CoNiO4, sheet, +2% uniaxial strain along a shortest lattice vector by r2SCAN => ionization potential (IP) 8.26 eV
antiperovskite Co₃AlC by PET-OMat-S (machine-learned potential) => volume 10.3 Å³/atom
LuSc₃N (Pm3̄m, #221) by PBEsol => calculated bandgap energy 0.00 eV
ordered Hf₀.₂₅Zr₀.₇₅O₂ (Pmmm, #47) by r2SCAN => formation energy per atom -3.70 eV/atom
TiSnTe4 (Imma) by LDA => calculated bandgap energy 0.00 eV
Al₂NiTa (I4̄m2, #119) by PBE (remark: doubtful: it includes the strain energy of another functional's geometry) => formation energy per atom -0.21 eV/atom
FeTa₄Ge₃ (I4/mcm, #140) by PBE => a-axis length 10.11 Å, unit cell dimension c 4.991 Å
LaSO (Cmce, #64) by HSE06@PBE => calculated bandgap energy 2.55 eV [experiment: optical gap = 2.56 eV (the onset of absorption within the sulphur pairs, at an unstated temperature, by diffuse reflectance, on a powder)]
simple cubic As by r2SCAN+D3(BJ) (remark: doubtful) => mean Fermi velocity ⟨vF⟩ 16.63 10⁵ m/s
cubic TiH₂, -1.2% uniaxial deformation along [111] by PBEsol => lowest zone-centre optic mode frequency (negative when imaginary) 1141 cm⁻¹
BiCoZr (F4̄3m, #216), -1.5% uniaxial deformation along [001] by PBEsol => low-frequency dielectric constant 28.9
TiSiO₄ (P3̄m1, #164), under an applied pressure of 6 GPa by PET-OMat-S (machine-learned potential) => volume 19.6 Å³/atom
CuInS2 (R-3m) by r2SCAN => volume 17.7 Å³/atom [experiment: CuInS2 (I-42d): volume = 21.20 Å³/atom (diffraction)]
Nb₇HfN₈ (Cmmm, #65) by PET-OMAD-S (machine-learned potential) => volume 10.6 Å³/atom
LiPdGaF6 (P-31c), +2% biaxial strain in the (0001) plane by PET-OMat-S (machine-learned potential) => volume 12.1 Å³/atom
SeS₂ (C2, #5), -2% equibiaxial strain in (010) by r2SCAN+rVV10 => strain energy 4.285 meV atom⁻¹, direction-averaged in-plane stress σip (positive for tension) -1.365 GPa
PbCdSSe (R3m, #160) by PBE => hole effective mass mh* harmonically averaged over directions 0.517 mₑ
Ga₂In₄P₃As₃ (Cm, #8), -1.5% equibiaxial strain in (001) by PBEsol (remark: doubtful: the gap is so narrow that the bands may be inverted) => hole effective mass mh* harmonically averaged over directions 0.064 mₑ
ScLaO₃ (P3m1, #156) by PBE (remark: without LO-TO splitting) => highest phonon wavenumber at q = 0 (without LO–TO splitting) 570 cm⁻¹
Ti₂Pb₂Te₅ (P3̄m1, #164) by rVV10 => density ρ 7.031 g/cm³, avg. NN distance rNN 2.945 Å, a-axis length 3.929 Å, unit cell dimension c 20.28 Å, average of the 6 shortest interatomic distances from the Ti site 2.826 Å
V₂ScN₂Br (P6̄m2, #187), +4.5% uniaxial deformation along [11̄00] by PBEsol => a-axis length 3.168 Å, unit cell dimension c 9.206 Å, density ρ 5.427 g/cm³, avg. NN distance rNN 2.086 Å, shortest bond length from V to its first coordination sphere 1.974 Å, d_max from V to its first coordination shell 2.021 Å
Ti₇C₃N₄ (R3m, #160) by r2SCAN => calculated bandgap energy 0.00 eV
In3ScO6 (R-3), R-3 order with 50% unlike pairs by LDA (remark: doubtful: it includes the strain energy of another functional's geometry) => ΔE vs. R3 order 2.051 meV atom⁻¹
InGaAl2O6 (R3) by PBE => isotropic shear modulus μ (Hill approximation) 93.70 GPa, VRH Young's modulus 242.3 GPa, C11 357.7 GPa, C12 156.1 GPa, C13 104.7 GPa
AlAsO₄ (P3₁21, #152), +1% equibiaxial strain in (0001) by PBE => strain energy 0.388 meV atom⁻¹, direction-averaged in-plane stress σip (positive for tension) 0.599 GPa
YAlO3 (P63/mmc), on the lattice of InAlO3 by PBEsol => lowest zone-centre optic mode frequency (negative when imaginary) 107.5 cm⁻¹, orientationally averaged electronic relative permittivity εr,∞ 3.858, mean long-wavelength refractive index 1.964, birefringence (ne − no) -0.043 [experiment: unstrained YAlO3 (Pnma): size of the birefringence = 0.017 (single crystal, at 589 nm); unstrained YAlO3 (orthorhombic distorted perovskite (Pbnm), Pnma): electronic permittivity = 3.7 (single crystal, along c, 300 K, spectroscopic ellipsometry); unstrained YAlO3 (orthorhombic, Pnma): refractive index = 1.938 (single crystal, at 589 nm, birefringent)]
BiAgAsI (R3m, #160) by PBE+D3(BJ) => calculated bandgap energy 0.00 eV
PtHfSi (F4̄3m, #216) by PBEsol => calculated direct band gap 2.137 eV
L10 FeNi (P4/mmm, #123), +2% uniaxial deformation along [001] by EAM (force field) => volume 11.4 Å³/atom [experiment: unstrained FeNi (P4/mmm): volume = 11.49 Å³/atom (diffraction)]
Zn₅CdS₆ (P3m1, #156), under an applied pressure of 1.5 GPa by GLLB-SC => electron effective mass 0.21 mₑ
Pt₄MoZrSi₆ (Pm, #6), -0.75% uniaxial deformation along [001] by PBEsol => d_max from Si to its first coordination shell 2.898 Å, average lateral strain 0.229 %
Co₃IrSi₄ (R3, #146), -1% equibiaxial strain in (0001) by PBE => lowest zone-centre optic mode frequency (negative when imaginary) 138.9 cm⁻¹